{"formula": "sodium mercury fluoride (NaHg4F5)", "sg": "I4/mmm, No. 139", "xc": "G0W0 with spin-orbit coupling", "calculated bandgap energy [eV]": 1.79}
{"formula": "K2 O3 Se1", "sg": "P-3m1, No. 164", "xc": "PBE", "cell volume per atom [Å3/atom]": 20.3}
{"formula": "Cl1 Lu1 Se1", "sg": "Pmmn, No. 59", "xc": "HSE06", "calculated min. direct gap [eV]": 3.14}
{"formula": "La5In3Br", "sg": "P63/mcm", "xc": "r2SCAN", "cell volume per atom [Å3/atom]": 32.4, "experimental value": "volume 31.74 Å³/atom (293 K, diffraction)"}
{"formula": "sodium niobium selenide (Na3NbSe4)", "sg": "Pmn2_1, No. 31", "xc": "PBE", "formation enthalpy [eV atom⁻¹]": -0.97}
{"formula": "iron fluoride (FeF4)", "sg": "Fdd2, No. 43", "xc": "r2SCAN+U", "crystallographic density Dx [g/cm³]": 3.64}
{"formula": "Mo1 O7 P2", "sg": "C2, No. 5", "case": "element: Li", "xc": "r2SCAN+U", "average lithium insertion voltage [V]": 3.67, "interstitial lithium storage capacity [mAh/g]": 97}
{"formula": "lutetium thorium tantalum oxide (LuThTaO6)", "sg": "Cm, No. 8", "xc": "r2SCANh", "formation enthalpy [eV atom⁻¹]": -3.58}
{"formula": "palladium fluoride (Pd3F8)", "sg": "C2/m, No. 12", "xc": "r2SCAN", "total magnetic moment per atom [Bohr magnetons per atom]": 0.00}
{"formula": "W2CrB6", "sg": "Cmcm", "xc": "r2SCAN", "formation enthalpy [eV atom⁻¹]": -0.27}
{"formula": "strontium chloride (SrCl2)", "sg": "P-3m1, No. 164", "xc": "vdW-DF3-opt2", "formation enthalpy [eV atom⁻¹]": -2.65, "experimental value": "SrCl2 (cubic, Fm-3m): formation enthalpy -828.9 kJ/mol (298 K)"}
{"formula": "gallium chromium oxide (Ga2Cr3O8)", "sg": "R-3m, No. 166", "xc": "r2SCAN+U", "crystallographic density Dx [g/cm³]": 5.20, "E_compound − E_competing phases [meV/atom]": 74, "D(EF) [per eV per atom]": 0.21}
{"formula": "nickel cobalt oxide (Ni3Co3O8)", "sg": "Pmm2, No. 25", "xc": "r2SCAN+U", "largest site-resolved magnetic moment [Bohr magnetons]": 2.87, "magnetization [T]": 0.08, "magnitude of the spin polarisation P at the Fermi energy [%]": 100, "energy by which FM order is favored over the best competing order [meV per magnetic atom]": -75.5}
{"formula": "francium zirconium arsenide (Fr2ZrAs2)", "sg": "Cmc2_1, No. 36", "xc": "r2SCAN+rVV10", "crystallographic density Dx [g/cm³]": 5.70, "E_compound − E_competing phases [meV/atom]": 162}
{"formula": "thorium osmium iridium boride (Th3Os3Ir4B2)", "sg": "R3m, No. 160", "xc": "r2SCAN", "crystallographic density Dx [g/cm³]": 17.29, "E_compound − E_competing phases [meV/atom]": 115, "E_coh per atom [eV atom⁻¹]": 7.52, "D(EF) [per eV per atom]": 0.81}
{"formula": "antiperovskite Mn3IrN", "xc": "r2SCAN", "crystallographic density Dx [g/cm³]": 10.15, "E_compound − E_competing phases [meV/atom]": 2, "E_coh per atom [eV atom⁻¹]": 4.83, "D(EF) [per eV per atom]": 0.31}